Crystal & Symmetry & Case & Method & Remark & Result & expt. \\
\hline
C$_4$H$_7$BrINS$_2$ & No. 9 & [100] axis strained uniaxially by -1.5% & HSE06+D3 & - & lattice constant a 15.50 Å; lattice constant b 5.853 Å; lattice constant c 12.35 Å; density 2.424 g/cm³; mean distance to the nearest neighbour 1.390 Å; shortest distance from S to its first shell of neighbours 1.692 Å & C4H7BrINS2 (Cc): a = 15.687, b = 5.807, c = 12.675 Å (293 K, X-ray diffraction, on the paper's own axes) \\
LaScO$_2$Se & No. 63 & [100] axis strained uniaxially by +3.6% & HSEsol & - & theoretical band gap 2.9 eV & - \\
SrNi$_2$Ga$_5$ & No. 71 & - & HSE12s & - & volume 17 Å³ per atom & - \\
MgVIr$_4$Ga$_2$ & No. 123 & - & MACE-MPA-0 (machine-learned potential) & without LO-TO splitting & top optical phonon 335 cm⁻¹ & - \\
NaTbO$_2$ & No. 166 & - & HSE06 & - & largest spin moment on one atom 5.881 μB & - \\
La$_3$NbO$_7$ & No. 63 & - & DD-RSH-CAM+SOC & - & theoretical band gap 5.4 eV & La3NbO7 (phase not stated): band gap = 3.9 eV (powder) \\
MgFe$_2$Pd$_9$ & No. 139 & 56% unlike-species pairs, I4/mmm ordering & r2SCAN & - & density of states within about 0.4 eV of the Fermi level 0.700 states/eV per atom; spin polarisation near the Fermi level -27.62 %; largest spin moment on one atom 3.570 μB; energy relative to the P4/mmm order 1.378 meV/atom & - \\
SnPb$_4$SeTe$_4$ & No. 139 & - & HSE06 & - & theoretical band gap 0.8 eV & - \\
C2H8FN4O4P & Cc & - & HSE06+D3(BJ) & - & theoretical smallest direct gap 6.672 eV & - \\
Li$_2$MnSiSe$_4$ & No. 82 & - & r2SCAN & - & volume 23 Å³ per atom & - \\
TlGa$_2$ & No. 139 & - & SCAN & doubtful: it includes the strain energy of another functional's geometry & energy of formation 0.2 eV per atom & - \\
SrP$_2$PtO$_6$ & No. 166 & - & HSE06+BSE & - & binding energy of the lowest direct exciton 0.898 eV; energy of the lowest bright exciton 1.954 eV & - \\
Fe$_2$Pd$_8$Pt & No. 12 & - & EAM (force field) & - & lowest optical phonon at the zone centre (negative if imaginary) 88.55 cm⁻¹ & - \\
Au$_2$SnBi & No. 156 & - & BEEF-vdW & - & volume 26 Å³ per atom & - \\
Mg$_2$HgZnS$_4$ & No. 160 & 40% unlike-species pairs, R3m ordering & r2SCAN & - & volume 23 Å³ per atom & - \\
BaB$_2$O$_3$F$_2$ & No. 157 & - & rev-vdW-DF2 & - & energy of formation -3.1 eV per atom & - \\